Calculated properties

DFT (r2SCAN) predicts that SnAl2SiO6 (P-6m2) (at 3 GPa) has a D(E) averaged from about 0.2 eV below to about 0.2 eV above EF of 0.210 states/eV per atom.
DFT (PBEsol) gives MgAgAs-type AuLuSn a D(E) averaged from about 0.2 eV below to about 0.2 eV above EF of 0.070 states/eV per atom.
r²SCAN+rVV10 gives tin zinc sulfide (Sn4ZnS5) (I4/mmm) (at 4.5 GPa) a calculated band-gap energy of 0.0 eV.
AM05 predicts that BaLaAl8 intermetallic (Cmmm) (remark: doubtful) has a D(E) averaged from about 0.2 eV below to about 0.2 eV above EF of 0.394 states/eV per atom.
PBE+U gives Cs4K2Mn2O5 (C2/m) a magnetic moment of 0.0 μB per atom.
GW (G₀W₀@PBE) predicts that CaMgF4 (Cmmm) (+3.6% uniaxial strain along [100]) has a calculated direct band gap of 10.46 eV.
PBE+U predicts that lithium cobalt vanadium oxide (LiCoV3O8) (C2/m) has a magnetic moment of 0.4 μB per atom.
DFT (PBEsol) predicts that scandium aluminum nitride (Sc3Al5N8) (Pm) has a volumetric mass density of 3.388 g/cm^3, a mean NN distance of 1.924 Å, a lattice constant a of 5.762 Å, a unit-cell parameter b of 3.265 Å, a lattice parameter c of 9.947 Å and an interaxial angle β in the conventional cell of 90.16 deg.
MACE-MPA-0 (machine-learned potential) gives lanthanum gadolinium oxide (LaGdO3) (P3m1) (+2% biaxial strain in the (0001) plane) a volume of 16 Å³ per atom.
RPBE+D3 gives a free-standing 2D crystal of As2S3 (on the lattice of As2Se3) an electron affinity χ of 4.8 eV.
GFN1-xTB (tight binding) gives moissanite-6H (CSi) (+4.5% biaxial strain in the (0001) plane, other dimensions held) a calculated direct band gap of 2.921 eV. Measurements on unstrained CSi (cubic, F-43m) find a smallest direct gap of 6.0 eV (300 K).
MACE-MPA-0+D3(BJ) (machine-learned potential) predicts that Se (P21/c) (-1.5% biaxial strain in the (001) plane) has a volume of 31 Å³ per atom. As measured, unstrained Se (P21/c) has a volume of 29.81 Å³/atom (299 K, diffraction).